crystal  symmetry  case  method  remark  result  experiment
erlichmanite (osmium(IV) sulfide)  -  -  MS2  -  ΔHf -0.3 eV per atom  formation enthalpy -147.7 kJ/mol (cubic, 298 K)
lacunar spinel GaNb4S8  -  -  BLYP  -  average volume per atom 21 Å³/atom  volume 19.14 Å³/atom (293 K, diffraction)
europium hexaboride  Pm-3m, No. 221  -  rVV10  -  calculated E_gap 0.0 eV  -
AlB2-type ZrB2  P6/mmm  -  LAK  -  bulk elastic modulus 241 GPa  bulk modulus 218 GPa
BaHgSe2  Pmc21, No. 26  -  vdW-DF-cx  -  average volume per atom 30 Å³/atom  volume 30.76 Å³/atom (153 K, diffraction)
Cs2SO4  Pnma  -  HSE06  -  NAC-corrected ω_max at Γ 1180 cm^-1  -
zinc telluride  F-43m, No. 216  -  PBE+D3  -  lattice constant a 6.086 Å  a = 6.101 Å
orthorhombic trichromium dicarbide  -  -  r2SCAN+rVV10  -  elastic stiffness constant C33 426 GPa; elastic stiffness constant C44 212 GPa; elastic stiffness constant C66 226 GPa  -
Ag7PbP3S12  P21/c, No. 14  -  SCAN  -  lattice constant a 10.835 Å; b lattice parameter 9.868 Å; c lattice constant 21.299 Å; β 118.97 degrees  -
TbMnO3  Pnma  -  B3LYP  4f moments left out  spin contribution to the Mn magnetic moment 3.25 μB  ordered moment 3.9 μB (single crystal, for Mn, 15 K, neutron diffraction)
lanthanum orthovanadate  P21/c, No. 14  based on the r2SCAN crystal structure  PBE0  -  calculated E_gap 5.9 eV  band gap 3.5 eV (monoclinic monazite, powder)
kosmochlor (NaCrSi2O6)  -  -  PBE0  -  net spin moment 0.3 Bohr magnetons per atom  -
iridium sesquisulfide  Pbcn, No. 60  -  LDA  -  lattice constant a 8.380 Å; b lattice parameter 5.964 Å; c lattice constant 6.085 Å  -
Na3WO4Cl  P4/nmm  -  PBE0  -  ΔHf -2.1 eV per atom  -
CaC2-type LuC2  I4/mmm  -  HSEsol  -  average volume per atom 12 Å³/atom  -
T′-Nd2CuO4  I4/mmm  -  SCAN  without LO-TO splitting  top zone-centre optical mode 513 cm^-1  highest zone-centre phonon 511 cm⁻¹ (tetragonal T' structure, single crystal, infrared reflectivity)
Na3MoO4Cl  P4/nmm  -  vdW-DF2  -  lattice constant a 7.573 Å; c lattice constant 5.384 Å  a = 7.494, c = 5.341 Å (296 K, diffraction)
MgO  Fm-3m  -  PET-OMat (a learned potential that was trained on PBE), at its own relaxed structure and not DFT's  -  ΔHf -2.7 eV per atom  formation enthalpy -601.7 kJ/mol (298 K, Kubaschewski thermochemical tables)
B6P  R-3m  on the r2SCAN structure  PBEsol-1/2  -  calculated direct gap Eg^dir 3.47 eV  -
Sm2Ti2O5S2  I4/mmm, No. 139  -  r2SCAN+D3  -  lattice constant a 3.806 Å; c lattice constant 23.019 Å  a = 3.819, c = 22.964 Å (diffraction)
Co2Al5  P63/mmc  -  r2SCANh  -  average volume per atom 13 Å³/atom  volume 13.67 Å³/atom (diffraction)
K2EuGeSe5  P21/c  -  r2SCAN+rVV10  -  spin contribution to the Eu magnetic moment 6.82 μB  -
antimony selenide iodide  Pnma, No. 62  lattice parameters and atomic positions from r2SCAN+rVV10  HSE06 with spin-orbit coupling  -  calculated direct gap Eg^dir 1.85 eV  -
PbFeO(BO3)  Pnma  -  r2SCANh  -  isotropic shear modulus 38.8 GPa; orientation-averaged Young's modulus 99.1 GPa; isotropic Poisson ratio ν 0.278; elastic stiffness constant C11 66.6 GPa; elastic stiffness constant C12 43.1 GPa; elastic stiffness constant C13 70.4 GPa  -